Computed values

- orthorhombic tungsten phosphide(001) slab, 6.2 Å film: PBE (remark: doubtful: it includes the strain energy of another functional's geometry) specific surface energy 2.21 J m-2
- Al2BAs3 (P3m1), (11-20) surface, 7.7 Å film: HSE06 calculated electronic band gap 1.52 eV
- CaZn4Pd (No. 65): PET-OMat-S (machine-learned potential) cell volume per atom 17.8 Å^3/atom
- SnSiC2 (No. 8): HSE06 calculated electronic band gap 3.22 eV
- rhombohedral chromium(III) chloride: HSE06 largest local magnetic moment (spin contribution) 2.776 μ_B [experiment: ordered moment = 2.86 μB (single crystal, for Cr, 5.5 K, single-crystal neutron diffraction)]
- CoAl3 (No. 221): PBEsol (remark: doubtful) avg. Fermi velocity v_F 5.525 10⁵ m/s
- FeTeSe (No. 31): SevenNet-0+D3(BJ) (machine-learned potential) formation energy from the elements -0.38 eV atom⁻¹
- SnSiGe2 (No. 31), neutral tin vacancy, 32-atom cell, from the pure elements: MACE-MPA-0 (machine-learned potential) ΔE_f 1.47 eV
- Sn2SiGe3(010) slab (No. 8), 8.4 Å film, hydrogen-capped: HSE06 E_vac − E_CBM 3.23 eV
- rock-salt scandium bismuthide(001) slab, 12.0 Å film: PBEsol nearest-neighbor distance averaged over all atoms 2.933 Å, distance between the top and bottom atomic planes of the slab 9.278 Å, shortest interatomic contact 2.883 Å
- Si2CGe(100) slab (No. 115), 5.2 Å film: r2SCAN (remark: doubtful) vacuum work function 4.80 eV
- magnesium oxide(001) slab, 8.4 Å film: GLLB-SC calculated electronic band gap 7.85 eV [experiment: bulk MgO (Fm-3m): band gap = 7.7 eV (approximate)]
- Hf3ZrS8 (No. 12), neutral hafnium vacancy (site 2 of 2), 24-atom cell, from the pure elements: MACE-MPA-0 (machine-learned potential) (remark: doubtful: it includes the strain energy of another functional's geometry) ΔE_f 8.99 eV
- Cd4SeTe3(010) slab (No. 8), 4.6 Å film: r2SCAN+D3(BJ) valence band maximum below the vacuum level 5.89 eV
- OsSbS (P21/c): PBEsol cell volume per atom 18.3 Å^3/atom
- In2Bi (P63/mmc), (11-20) surface, 11.0 Å film: PBE nearest-neighbor distance averaged over all atoms 3.235 Å, distance between the top and bottom atomic planes of the slab 8.398 Å, shortest interatomic contact 3.119 Å
- BiAsN2F2 (C2/c): GLLB-SC calculated electronic band gap 3.74 eV
- CsK3Li2La2Cl12 (No. 115): optB88-vdW (remark: doubtful) conduction-band effective mass 5.19 m₀
- rutile vanadium dioxide(100) slab (No. 136), 4.5 Å film: PBEsol vacuum work function 5.40 eV [experiment: VO2 (P21/c): work function = 4.81 eV]
- magnesium indium selenide (No. 166), substitutional gallium impurity at the magnesium site, 1 in 4: rev-vdW-DF2 cell length a 4.106 Å, unit-cell edge length c 39.91 Å, average bond length at the dopant site (6 nearest neighbors) 2.710 Å, relative change in mean atomic volume 0.488 %
- Ti2MoAl(110) slab (No. 225), 6.7 Å film: LDA (remark: doubtful: it includes the strain energy of another functional's geometry) specific surface energy 2.44 J m-2
- Ni2AuInBi (P3m1), (11-20) surface, 4.4 Å film: LDA calculated electronic band gap 0.00 eV
- In4GaP2As3(100) slab (No. 44), 6.4 Å film: PBE+D3 (remark: doubtful: it includes the strain energy of another functional's geometry) specific surface energy 0.72 J m-2
- MgCd2C3N6 (No. 12): LDA hole eff. mass (directional harmonic avg.) 0.856 m₀